DFT results

Compound  Symmetry  System  expt.  Theory  Remark  Result
Sn4Pb  I-4m2  -  -  r2SCAN+SOC  doubtful  DOS near EF (about ±0.2 eV) 0.093 states/eV per atom
GaCuAsBr(11-20) surface  R3m  8.1 Å film  -  BLYP  -  EA 3.7 eV
GaAl2In3N6  Cm  -  -  DFT (PBE)  doubtful: it includes the strain energy of another functional's geometry  energy relative to the composition-weighted average of InGaN2 and InAlN2 in their R3m forms -0.894 meV atom⁻¹
molybdenum sulfide selenide  Pm  -  MoSeS (Janus 1H monolayer, P3m1): optical gap 1.75 eV (monolayer, 77 K, photoluminescence)  PBE0@PBE  -  calculated VBM–CBM gap 1.9 eV